{"compound": "Cl", "space_group": "Cmce", "system": "at 3 GPa", "method": "HSE06+D3", "remark": "without LO-TO splitting", "highest-frequency Γ mode without LO–TO splitting [cm^-1]": 551, "experimental value": "Cl (Cmce) at ambient pressure: highest zone-centre phonon = 539 cm⁻¹ (Raman spectroscopy)"}